{"compound": "Sr2CaSn6", "space_group": "C2/m", "method": "DFT (r2SCAN)", "volume [Å³/atom]": 31.1}
{"compound": "YGa₃Br₆", "space_group": "P2₁/c", "method": "r²SCAN+rVV10", "volume [Å³/atom]": 30.8}
{"compound": "Mg8RhIr2", "space_group": "Immm", "method": "DFT (r2SCAN)", "volume [Å³/atom]": 17.5}
{"compound": "ScVO₂(SeO₃)₂", "space_group": "P2₁/c", "method": "DFT (r2SCAN)", "volume [Å³/atom]": 13.6, "measured": "volume 13.42 Å³/atom (298 K, diffraction)"}
{"compound": "MnInVF₆", "space_group": "C2", "method": "r²SCAN+U", "volume [Å³/atom]": 16.9}
{"compound": "C₂₄H₂₀BRb (rubidium tetraphenylborate)", "space_group": "I4̄2m", "method": "r²SCAN+rVV10", "volume [Å³/atom]": 10.5, "measured": "volume 10.89 Å³/atom (153 K, diffraction)"}
{"compound": "ScNiPtCu", "space_group": "Pmmm", "method": "DFT (r2SCAN)", "volume [Å³/atom]": 13.9}
{"compound": "ordered YMg₀.₈Zn₀.₂", "space_group": "P4/mmm", "method": "DFT (r2SCAN)", "volume [Å³/atom]": 26.6}
{"compound": "CsMg₂Zn₂P₃", "space_group": "P4̄m2", "method": "DFT (r2SCAN)", "volume [Å³/atom]": 23.1}
{"compound": "CaLa₈Ru₄", "space_group": "C2/m", "method": "DFT (r2SCAN)", "volume [Å³/atom]": 32.4}
{"compound": "Ba₂VO₄", "space_group": "Pnma", "method": "r²SCAN+U", "volume [Å³/atom]": 17.2}
{"compound": "Hf₂MnSi₂", "space_group": "P4/mbm", "method": "DFT (r2SCAN)", "volume [Å³/atom]": 16.3}